| compound | space group | theory | volume per atom [A^3/atom] | measured |
|---|---|---|---|---|
| Sr$_{2}$Pb$_{3}$ intermetallic | P4/mbm, tetragonal | DFT (r2SCAN) | 35 | volume 34.18 Å³/atom (293 K, diffraction) |
| Hf$_{6}$InPb intermetallic | P4/mmm, tetragonal | DFT (r2SCAN) | 22 | - |